With GGA-PBEsol, we obtain for Zn₂SbV₃O₈ (R-3m, #166) (remark: not the ground state) a bulk modulus K of 154 GPa.

With r²SCAN, we obtain for Pb₃Mg₂Se₅ (R-3m, #166) (+1% (11-20) biaxial strain) an E_strain of 1.508 meV atom⁻¹ and a mean in-plane stress σ_∥ (positive = tensile) of 0.956 GPa.

With r²SCAN, we obtain for YCuSn₂S₄ (P2/m, #10) a crystal density of 4.884 g/cc, a mean distance to the closest neighbouring atom of 2.740 angstrom, a lattice parameter along the a axis of 6.689 angstrom, a unit-cell edge length b of 3.945 angstrom, a length of lattice vector c of 7.071 angstrom and a conventional-cell β of 109.3 degrees.

With GGA-PBEsol, we obtain for WAl₅ (R32, #155) (+2% (10-10) biaxial strain) an average DOS within approximately ±0.2 eV of the Fermi level of 0.279 states/eV per atom, an E_strain of 10.65 meV atom⁻¹ and a mean in-plane stress σ_∥ (positive = tensile) of 5.624 GPa.

With r2SCAN+rVV10, we obtain for Sn3S3Se2Te (P3m1) an average DOS within approximately ±0.2 eV of the Fermi level of 0.155 states/eV per atom.

With rVV10, we obtain for C₆H₄F₄Br₂Bi₂ (P-1, #2) a bulk modulus K of 11 GPa.

Calculations on BaBi₂O₆ (C2/c, #15) with SevenNet-0 (machine-learned potential) yield a wavenumber of the lowest-lying optical phonon at the Brillouin zone centre (negative if imaginary) of 41.79 cm-1.

Calculations on Ge₅SSe₃Te (I4mm, #107) with MACE-MPA-0 (machine-learned potential) yield a wavenumber of the lowest-lying optical phonon at the Brillouin zone centre (negative if imaginary) of -99.38 cm-1.

Calculations on Zn₂SnPbAs₄ (Ama2, #40) with HSE yield a calculated band gap E_g of 0.00 eV.

Calculations on Sc₃Sb₂Te (P-3m1, #164) (lattice fixed to that of Y₃Sb₂Te) with HSE yield an elastic modulus C33 of 69.27 GPa, an elastic modulus C44 of 25.63 GPa, a Hill-averaged Poisson ratio of 0.191, a longitudinal sound velocity v_l (polycrystalline) of 3.833 km s⁻¹, a transverse elastic wave velocity in the polycrystal of 2.370 km s⁻¹ and an elastic Debye temperature θ_D of 251.9 K.

With GGA-PBEsol, we obtain for YFeGa (P4/nmm, #129) (-1% (110) biaxial strain) an average volume per atom of 18.0 Å^3/atom.

Calculations on MgCuSTe (P4/mmm, #123) (at a pressure of 4.5 GPa) with r²SCAN yield an average DOS within approximately ±0.2 eV of the Fermi level of 0.376 states/eV per atom and an average v_F of 5.568 10⁵ m/s.

Calculations on Cd₂Hg₃S₅ (R3m, #160) (uniaxial strain ε = -2.4% along [1-100]) with HSE yield a calculated minimum direct band gap of 0.893 eV, an E_strain of 2.436 meV atom⁻¹ and an applied uniaxial stress (σ > 0 for tension) of -1.185 GPa.

Calculations on LaSc₃Co₄Ge₂Si₂ (I4mm, #107) (-3% (001) biaxial strain) with r²SCAN yield a lattice strain perpendicular to the (001) planes of 3.800 %.

Calculations on Sn3Pb3C4Ge2 (Pmm2) (-2% uniaxial strain along [100]) with r²SCAN yield a lattice parameter along the a axis of 3.768 angstrom, a unit-cell edge length b of 3.946 angstrom, a length of lattice vector c of 16.98 angstrom, a crystal density of 7.701 g/cc, a mean distance to the closest neighbouring atom of 2.345 angstrom and a shortest Ge nearest-neighbour distance of 2.558 angstrom.

Calculations on MoCo₅ (Cmmm, #65) (lattice fixed to that of FeCo₅) with r²SCAN yield a net spin moment of 1.05 Bohr magnetons per atom.

Calculations on TaIr (P4/nmm, #129) with PBEsol+SOC yield an average DOS within approximately ±0.2 eV of the Fermi level of 0.860 states/eV per atom.

With GGA-PBEsol, we obtain for Mg₃Zn₂S₂Te₃ (Imm2, #44) a Hill shear modulus of 16.19 GPa, a modulus of elasticity (Hill average) of 43.75 GPa, a Hill-averaged Poisson ratio of 0.351, a longitudinal sound velocity v_l (polycrystalline) of 4.180 km s⁻¹ and a transverse elastic wave velocity in the polycrystal of 2.002 km s⁻¹.

Calculations on Nb₈Co₄SnSb₃ (Cm, #8) with HSE yield a calculated band gap E_g of 0.00 eV.

With HSE06+BSE, we obtain for C₁₀H₁₂O₈ (P-1, #2) (at a pressure of 4 GPa) a binding energy E_b of the lowest-energy direct exciton of 2.221 eV and a photon energy of the first optically allowed exciton resonance of 3.199 eV.

Calculations on PtMn (P4/mmm) (+2% biaxial strain in the (100) plane) with HSE03 yield a calculated band gap E_g of 0.00 eV. Experiment gives unstrained PtMn (P4/mmm) a band gap of 0 eV (metallic, no gap).

Calculations on Ta₆Te₃S (Amm2, #38) with MGGAC yield a calculated band gap E_g of 0.00 eV.

Calculations on AgGaS2 (I-42d) (on the lattice of AgGaSe2) with HSE06@PBE yield a calculated band gap E_g of 1.80 eV. Measurements on unstrained AgGaS2 (I-42d) find a band gap of 2.7 eV (77 K, photoluminescence excitation).

With HISS, we obtain for C₃Te₈ (P-1, #2) (at a pressure of 1 GPa) a calculated band gap E_g of 0.78 eV.

With GFN1-xTB (tight binding), we obtain for SiBi₄Te₇ (P-3m1, #164) (+0.75% (0001) biaxial strain) an E_strain of 0.441 meV atom⁻¹ and a mean in-plane stress σ_∥ (positive = tensile) of 0.259 GPa.

Calculations on As₄SeO₇ (P-1, #2) with r2SCAN+D3(BJ) yield a formation enthalpy of -1.08 eV atom⁻¹.

With GFN1-xTB (tight binding), we obtain for Al₂PAs (P1, #1) an E − E(I-42d ordering) of 3.428 meV atom⁻¹.

With HSE12s, we obtain for Sn₃Cd₃SSe₅ (P3m1, #156) (lattice fixed to that of Pb₃Cd₃SSe₅) a calculated minimum direct band gap of 1.372 eV.

Calculations on CsBiS2 (R3m) with PET-MAD-S 1.6 (machine-learned potential) yield a formation enthalpy of -0.92 eV atom⁻¹.

Calculations on NbPtCu4 (F-43m) with GGA-PBEsol yield an average volume per atom of 12.8 Å^3/atom.

Calculations on Nb₈Co₃Cu (C222, #21) with PET-OMat-S (machine-learned potential) (remark: without LO-TO splitting) yield a top zone-centre optical mode of 302 cm-1.

Calculations on Ru₃Ni (Pmm2, #25) (+0.75% (001) biaxial strain) with vdW-DF-cx yield a calculated band gap E_g of 0.00 eV.